DFT results

At the r2SCAN+rVV10 shifted to the HSE06 gap level, YI2 [R3m] shows an ordinary refractive index at 589 nm of 3.17 and a refractive index nc at 589 nm of 2.43. According to r2SCAN+rVV10 shifted to the HSE06 gap, C15H17NO3 [P2_1] has a direct absorption onset at α = 1 μm⁻¹ of 5.31 eV, a calculated onset energy in excess of the band gap Eg of 0.01 eV, a direct absorption onset at α = 10 μm⁻¹ of 5.49 eV, a direct absorption coefficient at 589 nm of 0.00 per μm and an ideal solar cell efficiency η (thickness L = 0.5 μm, direct absorption) of 0.0 %. At the r2SCAN+U level, Cu3MgCr4O12 [Im-3] shows a single-crystal elastic constant C11 of 379 GPa, a single-crystal elastic constant C12 of 152 GPa and a single-crystal elastic constant C44 of 106 GPa. According to r2SCAN meta-GGA, Nb2SnC MAX phase has a spectral width of the indefinite-permittivity range of 0.00 eV and an avg. Im ε_inter for λ from 800 to 2500 nm of 36. According to r2SCAN meta-GGA, Y5Pd2Al4 [Pbam] has a Vzz(Pd) of 15.7 ×10²¹ V/m², a ηQ(Pd) of 0.66, a size of the Pd NMR quadrupolar coupling CQ of 250 MHz and a highest NQR transition frequency for Pd of 70.1 MHz. At the r2SCAN meta-GGA level, ScPdZn [Cmcm] shows a bare Drude plasma energy of 4.92 eV, a lowest unscreened intraband plasma energy over electric-field directions of 4.42 eV, a lowest bulk plasmon energy of 12.58 eV, a negative of the ratio of the real to the imaginary part of the permittivity at 633 nm of 0.51, a solar absorptance of an opaque sample of 39 % and a visible light transmittance of a 10 nm film of 41 %. At the r2SCAN meta-GGA level, the 121Sb Mössbauer spectrum of Ra4La2RuSbO12 [R-3m] shows a chemical isomer shift of antimony with respect to InSb of 8.01 mm/s, a Sb quadrupole coupling constant of 0.07 mm/s, a Vzz(Sb) of -0.161 ×10²¹ V/m² and a ηQ(Sb) of 0.19. At the r2SCAN+U level, K2NpMoO6 [I4/mmm] shows a Mo 4d orbital occupancy per atom of 3.6, a band center ε_4d − E_VBM of occupied Mo states of -3.76 eV, an O 2p orbital occupancy per atom of 4.7 and a band center ε_2p − E_VBM of occupied O states of -3.35 eV. At the r2SCAN+rVV10 level, ZrBr [R-3m] (remark: metallic, and in good metals electrons carry most of the heat) shows a B/G of 2.63, a speed of sound (longitudinal) of 3.35 km s⁻¹, a transverse elastic wave velocity vt of 1.68 km s⁻¹, a vm of 1.89 km s⁻¹, a TD of 192 K and a minimum phonon thermal conductivity of 0.44 W/mK. At the r2SCAN+rVV10 level, In2Se3 [C2/m] shows an incompressibility of 43 GPa. When In2Se3 (C2/m) is measured, the bulk modulus is 41.7 GPa (beta' (monoclinic, layered), powder, synchrotron XRD in diamond anvil cell). At the r2SCAN+U+rVV10 shifted to the HSE06 gap level, Rb3PbMn2Br9 [P-3m1] shows a direct absorption onset at α = 1 μm⁻¹ of 4.03 eV, a calculated onset energy in excess of the band gap Eg of 0.42 eV, a direct absorption onset at α = 10 μm⁻¹ of 4.16 eV, a direct absorption coefficient at 589 nm of 0.00 per μm and an ideal solar cell efficiency η (thickness L = 0.5 μm, direct absorption) of 0.0 %. At the r2SCAN meta-GGA level, Ba2SrCu3F14 [C2/c] shows an atomic volume of 13.6 A^3/atom. According to r2SCAN meta-GGA, Pd8Ge2Sb [C2/m] has a maximum ρλ over the transport axes of 18.2 ×10⁻¹⁶ Ω m². At the r2SCAN+rVV10 level, Rb4NpPu3S8 [R-3m] shows an atomic volume of 28.4 A^3/atom. According to r2SCAN meta-GGA, Sc6Sn2B [Fm-3m] has a mean Sc spin moment together with the spin it induces in its surroundings of 0.39 μB and a mean B spin moment together with the spin it induces in its surroundings of 0.09 μB. According to r2SCAN+rVV10, Ba3Al2Bi4 [C2/c] has an average volume of barium atoms by Bader partitioning of 31.4 Å^3, an average volume of aluminum atoms by Bader partitioning of 14.3 Å^3 and an average volume of bismuth atoms by Bader partitioning of 54.3 Å^3.